Simulation summary

## AlB2-type LuB₂ in P6/mmm, -0.5% isotropic strain within the (0001) plane
r2SCAN meta-GGA results
lattice strain perpendicular to the (0001) planes: 0.189 %

## Pb₃HfZr₂O₉ in Cmmm
DFT (PBE) results
remark: doubtful: it includes the strain energy of another functional's geometry
formation energy: -2.51 eV/atom

## Sr₄AgCuO₈ in C2/m
MACE-MPA-0 (machine-learned potential) results
polycrystalline shear modulus in the Voigt-Reuss-Hill approximation: 47.97 GPa
Hill Young's modulus EH: 124.1 GPa

## LaCuS₂ in P2₁/c, uniaxial [010] strain of -1%
DFT (PBEsol) results
average electron effective mass: 0.47 m0

## β-quartz SiO₂
BKS (force field) results
volume per atom: 13.8 Å³/atom
measured: volume 13.23 Å³/atom (diffraction)

## ScHO₂ in Cmc2₁, under an applied pressure of 6 GPa
r2SCAN+D3(BJ) results
remark: without LO-TO splitting
highest optical phonon frequency at Γ: 2949 1/cm

## TaNbO₅ in Pmm2, under biaxial strain of +2% in the (100) plane, other dimensions fixed
HSE06@PBE results
calculated minimum direct energy gap: 4.450 eV

## TiWO₅ in Amm2
DFT (PBE) results
volume per atom: 13.3 Å³/atom

## CaFeOS in Cmc2₁, under an applied pressure of 2 GPa
revTPSS results
largest atomic spin magnetic moment: 3.089 Bohr magnetons

## KAg₂Cl₃ in Immm
r2SCAN meta-GGA results
formation energy: -1.15 eV/atom

## Sr₂HfTiO₆ in Fm-3m, -1% isotropic strain within the (001) plane
PET-OMAD-S (machine-learned potential) results
volume per atom: 12.5 Å³/atom

## ZnTe
DFT (PBE) results
volume per atom: 29.5 Å³/atom
measured: volume 28.08 Å³/atom (diffraction)